When wurtzite boron arsenide is calculated with GW (G0W0 from PBE), the calculated VBM–CBM gap is 1.7 eV. Measurements on BAs (cubic (zinc blende), F-43m) find a band gap of 1.82 eV (single crystal, 300 K, UV-visible absorption).
We ran r²SCAN on potassium tetrabromoplatinate(II) [P4/mmm] (-1% equibiaxial strain in (001)) and found that its a-axis length is 7.333 Å, its c lattice constant is 4.362 Å, its volumetric mass density is 4.198 g cm⁻³, its average nearest-neighbor distance ⟨dNN⟩ is 2.720 Å, its minimum first-shell distance around K is 3.391 Å and its maximum first-shell bond length around potassium is 3.391 Å. In experiments on unstrained K2PtBr4 (P4/mmm), a = 7.35, c = 4.326 Å (cell quoted from ICSD 6063).